Q: What does r2SCAN+rVV10 give for Cs3HfTe3I (P63) (remark: without LO-TO splitting)?
A: The ω_max(Γ) is 168 cm⁻¹.

Task: estimate the HSE06 hybrid DFT result for Nb21HoO54 (P2, no. 3) (remark: 4f levels left out).
Answer: calculated minimum direct band gap 3.53 eV

Q: What does HSE06 hybrid DFT give for ZnBaAsH (P3m1, no. 156)?
A: The calculated band gap is 1.83 eV.

Q: What does r2SCAN meta-GGA give for PdZr2 (I4/mcm, no. 140)?
A: The mean atomic volume is 20.2 Å3/atom.
As measured, PdZr2 (I4/mmm) has a volume of 19.87 Å³/atom (diffraction).